DFT results

We ran DFT-PBEsol on Te₃SeO₈ [C2] and found that its E_f is -0.98 eV atom⁻¹.
We ran WC on Mg₂AuN [R3̄m] and found that its average DOS within approximately ±0.2 eV of the Fermi level is 0.179 states/eV per atom and its ⟨vF⟩ is 5.650 10⁵ m/s.
When Si₂STe₂Se [Cm] is calculated with PET-OMAD-S+D3(BJ) (machine-learned potential), the bulk modulus K is 18 GPa.
We ran hybrid DFT (HSE06) on SrYAgSe₃ [Cmcm] and found that its calculated band gap is 2.21 eV.
We ran r2SCAN+D3(BJ)-ATM on In₄N₂PSb [P3m1] (-3% biaxial strain in (0001), no Poisson relaxation) (remark: doubtful) and found that its energy difference ΔE with respect to the unstrained lattice is 21.83 meV/atom.
When Ti₄N₃ [Cmmm] (uniaxial [010] strain of -2.25%) is calculated with DFT-PBEsol (remark: without LO-TO splitting), the ω_max(Γ) is 661 cm⁻¹.
We ran TASK on strontium disulfide (SrS₂) [C2/c] (with the lattice vectors of SrSe₂) and found that its calculated band gap is 2.26 eV. When SrS2 (C2/c) is measured, the band gap is 2.47 eV (nanostructure, diffuse reflectance).
When Cu₃NbSe₃Te [R3m] is calculated with PET-OMAD-S+D3(BJ) (machine-learned potential), the E_f is -0.31 eV atom⁻¹.
When InBPSb [Pmm2] is calculated with DFT (r2SCAN), the lowest ω_opt(Γ) (< 0 if imaginary) is 23.58 cm⁻¹.
When IrIn6 [P4/mmm] (+1.5% biaxial strain in the (110) plane) is calculated with DFT (r2SCAN), the lattice parameter a is 4.580 Å, the length of lattice vector c is 8.116 Å, the theoretical density is 8.601 g/cc, the average distance from each atom to its closest neighbor is 2.887 Å, the shortest bond length from Ir to its first coordination sphere is 2.768 Å and the maximum first-shell bond length around iridium is 2.768 Å.
We ran DFT-PBEsol on TlHBr₂ [I4/mcm] and found that its εs is 19.6.
When 2H-silicon carbide (ε = +1.6% along [11̄00], all other strain components zero) is calculated with GFN1-xTB (tight binding), the calculated direct gap Eg,dir is 4.190 eV. Experiment gives unstrained SiC (3C, F-43m) a smallest direct gap of 5.8 eV (X5v-X1c critical point transition, assigned with band calculation, reflectivity).
When SrCuTeF [P4/nmm] (-2.4% uniaxial strain along [100]) is calculated with DFT (LDA), the calculated direct gap Eg,dir is 1.326 eV.
When ZrTiHfS6 [Cm] is calculated with HSE06+D3(BJ), the calculated band gap is 1.03 eV.
When B₄PAs₂Sb [R3m] is calculated with hybrid DFT (HSE06), the volume is 14.1 Å^3/atom.
We ran DFT (r2SCAN) on TiAl₅ [Cm] and found that its theoretical density is 3.165 g/cc, its average distance from each atom to its closest neighbor is 2.752 Å, its lattice parameter a is 10.27 Å, its unit cell dimension b is 2.910 Å, its length of lattice vector c is 6.622 Å and its β (conventional cell) is 104.3 deg.
When ordered Zr₀.₅Hf₀.₅Ga₃ [P4/mmm] is calculated with hybrid DFT (HSE06), the E_f is -0.45 eV atom⁻¹.
When Ba₃Zn₂O₅ [Immm] is calculated with r2SCAN+rVV10, the volume is 16.6 Å^3/atom.
When Sr₂Sc₂O₅ [C2/m] is calculated with DFT-PBEsol, the εs is 14.2.
We ran vdW-DF-cx on SiGe9 [I-4m2] and found that its volume is 23.2 Å^3/atom.
We ran hybrid DFT (HSE06) on Au₂ZnGeS₄ [I4̄] and found that its hole effective mass (harmonic mean over directions) is 0.400 m₀.
When Ti2RuAl5 [Cmmm] is calculated with hybrid DFT (HSE06), the average DOS within approximately ±0.2 eV of the Fermi level is 0.493 states/eV per atom.
We ran PET-OMat-S (machine-learned potential) on CaCu₂SiAs [I4mm] and found that its polycrystalline shear modulus in the Voigt-Reuss-Hill approximation is 46.27 GPa, its Young's modulus (Voigt–Reuss–Hill average) is 117.2 GPa, its second-order elastic constant C11 is 150.0 GPa, its second-order elastic constant C12 is 35.50 GPa, its second-order elastic constant C13 is 56.37 GPa and its second-order elastic constant C33 is 160.4 GPa.
When Pb4SSe3 [R-3m] is calculated with PET-OMat-S (machine-learned potential), the lowest ω_opt(Γ) (< 0 if imaginary) is 26.71 cm⁻¹.